At the LDA level, monoclinic Sn₇ZnO₈ (No. 8) (uniaxially strained by -1% along [100]) shows a harmonic mean of the directional hole effective masses of 2.336 mₑ.

At the LDA level, monoclinic SnHfSiO₆ (No. 3) (uniaxially strained by +3% along [010]) shows a volume of 19.6 Å³ per atom.

According to GGA-PBEsol, monoclinic potassium hexachlorotitanate (K₂TiCl₆) (No. 14) (lattice parameters set to K₂SnCl₆ values) (remark: doubtful) has an electron effective mass of 3.07 mₑ.

Experimentally, MnO2 (rutile, P42/mnm) has an ordered moment of 2.34 μB (for Mn, neutron scattering). According to GGA-PBE, cubic manganese dioxide (MnO₂) (No. 225) has an electronic density of states near the Fermi level (within about 0.2 eV) of 0.319 states/eV per atom, an average Fermi velocity of 3.331 10⁵ m/s, a spin polarization near E_F of 99.22 %, a highest spin moment of any atom of 2.961 μB and an energy difference ΔE with respect to the Fd3̄m phase of 405.0 meV/atom.

According to GGA-PBE, monoclinic sulfur (S) (No. 12) (remark: doubtful) has an electronic density of states near the Fermi level (within about 0.2 eV) of 0.407 states/eV per atom.

At the MACE-MPA-0 (machine-learned potential) level, orthorhombic hafnium germanate (HfGeO₄) (No. 59) (remark: doubtful: it relaxed to a cell whose proportions differ from the given one's by over 8%) shows an E_form of -2.54 eV per atom.

According to GGA-PBE, monoclinic HfTiGeSi₃ (No. 5) (uniaxially strained by +0.5% along [100]) has a theoretical VBM–CBM gap of 0.00 eV.

At the GGA-PBEsol level, tetragonal HgZnSSe (No. 123) shows an E_form of -0.24 eV per atom.